chalcostibite-type CuSbSe<sub>2</sub>, (010)-plane biaxial strain: +1.2% by PET-MAD-S 1.6 (machine-learned potential) -> total energy per atom referenced to zero strain 1.362 meV atom⁻¹, half-trace of the in-plane stress tensor (compression negative) 0.750 GPa
Y<sub>3</sub>ScSi<sub>6</sub>N<sub>8</sub>O<sub>6</sub> (Cm), uniaxially strained by -1% along [100] by SevenNet-0 (machine-learned potential) -> volume per atom 11.8 Å³ per atom
AlB2-type CrB<sub>2</sub>, pressure: 16 GPa by DFT (r2SCAN) -> mean density of states in a window of roughly ±0.2 eV centred on E<sub>F</sub> 0.426 states/eV per atom, average Fermi velocity 3.451 10⁵ m/s, spin polarization near the Fermi level 60.98 %, highest spin moment of any atom 2.036 Bohr magnetons [observed: CrB2 (hexagonal C32 (AlB2-type), P6/mmm) at ambient pressure: ordered moment 0.5 μB (single crystal, for Cr, neutron scattering)]
Cr<sub>2</sub>O<sub>3</sub>S<sub>3</sub> (Cmm2) by PBE+D3(BJ) -> volume per atom 24.8 Å³ per atom
ordered Mg<sub>0.5</sub>Zn<sub>0.5</sub>SnO<sub>2</sub> (P4mm) by rVV10 -> effective mass of electrons 0.36 m₀
Si-XII, uniaxially strained by -0.5% along [0001] by DFT-PBE -> lowest ω<sub>opt</sub>(Γ) (< 0 if imaginary) 129.9 cm-1
InNa<sub>3</sub>S<sub>2</sub> (Pmmm) by DFT (LDA) -> Voigt–Reuss–Hill shear modulus 9.59 GPa, Hill-averaged Young's modulus 25.74 GPa, Hill-averaged Poisson ratio 0.342, polycrystalline longitudinal sound velocity 3.874 km s⁻¹, v<sub>t</sub> (polycrystal) 1.900 km s⁻¹, Debye temperature from elastic constants 215.0 K
ordered Cd<sub>0.5</sub>Zn<sub>0.5</sub>H<sub>2</sub> (Cmmm) by DFT-PBE -> calculated energy band gap 0.44 eV
AgCrTe<sub>2</sub> (R3m), (0001)-plane biaxial strain: +2% by SevenNet-l3i5 (machine-learned potential) -> lowest ω<sub>opt</sub>(Γ) (< 0 if imaginary) 54.78 cm-1
GaLuO<sub>3</sub> (P6<sub>3</sub>/mmc) by r2SCAN+rVV10 -> calculated energy band gap 1.52 eV
In4Ga4P5As3 (P1) by DFT (LDA) (remark: doubtful: it includes the strain energy of another functional's geometry) -> E<sub>form</sub> -0.25 eV per atom
Hf<sub>6</sub>NbC<sub>4</sub>N<sub>3</sub> (R3m) by PET-OMat-S (machine-learned potential) -> E<sub>form</sub> -1.26 eV per atom
NbTeSe, nanosheet by DFT-PBE (remark: doubtful) -> work function Φ 5.12 eV
HfO2 (P3121) by rSCAN (remark: doubtful: it includes the strain energy of another functional's geometry) -> E<sub>form</sub> -3.53 eV per atom [observed: HfO2 (monoclinic, P21/c): formation enthalpy -1140 kJ/mol, or -3.93 eV/atom (298 K)]
PbFBr (P4/nmm) by DFT (r2SCAN) (remark: doubtful) -> mass per unit volume 7.546 g cm⁻³, a-axis length 4.181 Å, lattice constant c 7.707 Å, average Br-site bond length (13 nearest neighbors) 3.466 Å [observed: a = 4.18, c = 7.59 Å]
ZrTi<sub>2</sub>Ni<sub>2</sub>Si<sub>3</sub> (Pm) by vdW-DF -> mean density of states in a window of roughly ±0.2 eV centred on E<sub>F</sub> 1.040 states/eV per atom
RuCoAl<sub>2</sub> (P4/mmm) by DFT (r2SCAN) -> a-axis length 2.917 Å, lattice constant c 5.803 Å, mass per unit volume 7.197 g cm⁻³, average nearest-neighbor distance 2.509 Å, shortest Co–neighbor distance in the first coordination shell 2.497 Å, longest center-to-vertex distance in the Co coordination polyhedron 2.497 Å
cubic CsPbBr<sub>3</sub> (Pm-3m) by DFT (r2SCAN) -> mass per unit volume 4.583 g cm⁻³, average nearest-neighbor distance 3.218 Å, a-axis length 5.944 Å, average Br-site bond length (2 nearest neighbors) 2.972 Å [observed: a = 5.874 Å (perovskite, high-temperature form); CsPbBr3 (orthorhombic, Pnma): density 4.86 g/cm³]
ordered W<sub>0.5</sub>Mo<sub>0.5</sub>S<sub>1.5</sub>Se<sub>0.5</sub> (Cm), shear strain of +2.25% between the [001] and [010] directions by r2SCAN+D3(BJ) -> average nearest-neighbor distance 2.414 Å, shortest Mo–neighbor distance in the first coordination shell 2.393 Å, longest center-to-vertex distance in the Mo coordination polyhedron 2.528 Å
Cu<sub>2</sub>CdSnO<sub>4</sub> (P-3m1), pressure: 4 GPa by DFT-PBEsol (remark: doubtful) -> net magnetic moment μ 0.07 μB per atom
Pd<sub>3</sub>Fe (I4/mmm) by MACE-MPA-0 (machine-learned potential) -> E<sub>form</sub> -0.10 eV per atom [observed: Pd3Fe (Pm-3m): formation enthalpy -63.99 kJ/mol (high-temperature direct synthesis calorimetry)]
ordered Sn<sub>0.1</sub>Si<sub>0.4</sub>Ge<sub>0.5</sub> (Cm) by PET-OMat-S (machine-learned potential) -> Voigt–Reuss–Hill shear modulus 44.62 GPa, Hill-averaged Young's modulus 108.8 GPa, Hill-averaged Poisson ratio 0.219, theoretical Vickers hardness (H<sub>v</sub>, empirical model) 6.737 GPa, polycrystalline longitudinal sound velocity 5.412 km s⁻¹, v<sub>t</sub> (polycrystal) 3.245 km s⁻¹
SnTe<sub>2</sub> (P-3m1) by rev-vdW-DF2 -> volume per atom 32.7 Å³ per atom
ordered In<sub>0.5</sub>Al<sub>0.5</sub>Sb (I-42d), (001)-plane biaxial strain: +2% by PBE+D4 -> total energy per atom referenced to zero strain 5.223 meV atom⁻¹, half-trace of the in-plane stress tensor (compression negative) 1.265 GPa
CoFe (Cmmm), +1.5% uniaxial strain along [001] by DFT-PBEsol -> volume per atom 11.1 Å³ per atom [observed: unstrained CoFe (Pm-3m): volume 11.66 Å³/atom (diffraction)]
Gd<sub>2</sub>SiMoO<sub>8</sub> (I-4), (001)-plane biaxial strain: -0.75% by DFT-PBEsol -> net magnetic moment μ 1.17 μB per atom
Al2PSb (R3m), -1.6% biaxial strain in the (0001) plane by DFT-PBE (remark: without LO-TO splitting) -> highest Γ-point phonon frequency 409 cm-1
InBN<sub>2</sub> (P3m1) by hybrid DFT (HSE06) -> calculated smallest direct gap 0.590 eV
ordered AgCl<sub>0.25</sub>I<sub>0.75</sub> (P3m1) by HSE06@PBE -> calculated energy band gap 2.04 eV
chalcopyrite CuGaSe2 (I-42d), at 6 GPa by DFT-PBEsol -> volume per atom 20.0 Å³ per atom [observed: CuGaSe2 (I-42d) at ambient pressure: volume 21.76 Å³/atom (293 K, diffraction)]
CdMnSe<sub>2</sub> (Cm), (010)-plane biaxial strain: +1.6% by DFT-PBEsol -> a-axis length 7.288 Å, length of lattice vector b 4.138 Å, lattice constant c 6.951 Å, mass per unit volume 5.154 g cm⁻³, average nearest-neighbor distance 2.533 Å, shortest Se–neighbor distance in the first coordination shell 2.502 Å
TiTa<sub>2</sub>NbAl<sub>8</sub> (Imm2) by PET-OMAD-S (machine-learned potential) -> bulk modulus B<sub>0</sub> 126 GPa